[DFT-LDA] AgSnSb2 (space group Cmmm, orthorhombic): volume per atom = 25.2 Å^3/atom
[r2SCAN meta-GGA] MgSO4 (space group I-4), -1% uniaxial strain along [001]: volume per atom = 16.9 Å^3/atom; vs expt.: unstrained MgSO4 (Pnma): volume 11.30 Å³/atom (4 K, diffraction)
[DFT (PBEsol)] CdSn4O5 (space group I-4m2): volume per atom = 18.4 Å^3/atom
[BEEF-vdW] Hf2TaC3 (space group I4/mmm, tetragonal): volume per atom = 12.0 Å^3/atom
[PET-OMat-S (machine-learned potential)] Na2In4ICl5 (space group C2/m, monoclinic): volume per atom = 31.2 Å^3/atom
[DFT (PBEsol)] RbAu3Si (space group R3m, rhombohedral): volume per atom = 22.7 Å^3/atom
[r2SCAN meta-GGA] Pb2Fe2OS2F2 (space group I4/mmm, tetragonal), at p = 2 GPa: volume per atom = 16.1 Å^3/atom
[r2SCAN meta-GGA] CaCo2O6 (space group P-31m, trigonal), uniaxially strained by +2.25% along [11-20]: volume per atom = 11.3 Å^3/atom
[DFT (PBEsol)] KMg4Sb3 (space group R-3m, rhombohedral): volume per atom = 30.0 Å^3/atom
[r2SCAN meta-GGA] Hg2Zn3S5 (space group R3m, rhombohedral), uniaxially strained by -1% along [11-20]: volume per atom = 21.9 Å^3/atom
[PBEsol0] LiRhTe2 (space group R-3m, rhombohedral): volume per atom = 22.2 Å^3/atom
[DFT (PBEsol)] Al4AsSb3 (space group I-42m, tetragonal): volume per atom = 27.5 Å^3/atom
[r2SCAN meta-GGA] MgZnCuInS4 (space group I-4, tetragonal): volume per atom = 21.1 Å^3/atom
[PBEsol+D3(BJ)-ATM] CdSnF6 (space group Fm-3m, cubic): volume per atom = 18.1 Å^3/atom; vs expt.: CdSnF6 (R-3): volume 15.06 Å³/atom (diffraction)
[optB86b-vdW] Ga3AlPAs3 (space group Pmm2), +1.5% biaxial strain in the (001) plane: volume per atom = 22.9 Å^3/atom
[r2SCAN meta-GGA] Al2B3N5 (space group Imm2, orthorhombic), at p = 9 GPa: volume per atom = 7.4 Å^3/atom